Calculated properties

## Al3PAs2 [No. 156]
PBE results
directionally averaged hole effective mass (harmonic mean): 0.266 m0
polycrystalline shear modulus in the Voigt-Reuss-Hill approximation: 42.15 GPa
Young's modulus (Voigt–Reuss–Hill average): 105.8 GPa
elastic constant C11: 136.1 GPa
elastic constant C12: 44.32 GPa

## ordered Cd0.5Zn0.5S [No. 156]
LDA results
directionally averaged hole effective mass (harmonic mean): 0.394 m0

## rubidium cadmium trifluoride [No. 221], keeping the CsCdF3 lattice
PBE results
remark: doubtful
directionally averaged hole effective mass (harmonic mean): 1.129 m0

## sodium antimonate [No. 161]
PBE results
directionally averaged hole effective mass (harmonic mean): 2.951 m0

## palladium ditelluride, freestanding sheet
GLLB-SC results
remark: doubtful
directionally averaged hole effective mass (harmonic mean): 0.299 m0

## TiGeN2O [No. 9], [001]–[100] shear strain: +1.5%
PBE results
directionally averaged hole effective mass (harmonic mean): 1.978 m0
strain energy Es: 0.268 meV per atom
stress in shear: 0.366 GPa

## ordered Mg0.375Zn0.25Cd0.375Te [No. 6]
PBEsol results
directionally averaged hole effective mass (harmonic mean): 0.260 m0

## GeBi4Te7 [No. 164]
LDA results
directionally averaged hole effective mass (harmonic mean): 0.081 m0

## InGaAlAs3 [No. 8]
PBEsol results
directionally averaged hole effective mass (harmonic mean): 0.092 m0

## zinc dichloride [No. 166], keeping the MnCl2 lattice
LDA+U results
directionally averaged hole effective mass (harmonic mean): 1.678 m0

## Y2Sc2GaN5 [No. 160]
r²SCAN results
directionally averaged hole effective mass (harmonic mean): 0.642 m0

## La2ScAlO6 [I4/m], on the lattice of Lu2ScAlO6
PBE results
directionally averaged hole effective mass (harmonic mean): 0.969 m0

## ordered In0.5Al0.5BN2 [No. 160]
LAK results
directionally averaged hole effective mass (harmonic mean): 0.850 m0

## K2MnS2 [No. 72], ε_[100] = +0.8%, uniaxial
PBEsol results
directionally averaged hole effective mass (harmonic mean): 0.922 m0
largest on-site spin moment: 4.058 Bohr magnetons
strain energy Es: 0.040 meV per atom
uniaxial stress (tension positive): 0.179 GPa
experiment: unstrained K2MnS2 (orthorhombic K2MnS2 type, Ibam): ordered moment = 2.279 μB (single crystal, for Mn, 4 K, single-crystal neutron diffraction)

## Ga2AlN3 [No. 186]
PBEsol results
directionally averaged hole effective mass (harmonic mean): 0.570 m0

## InSbCl3I3 [No. 143]
r2SCAN+D3(BJ) results
remark: doubtful
directionally averaged hole effective mass (harmonic mean): 1.984 m0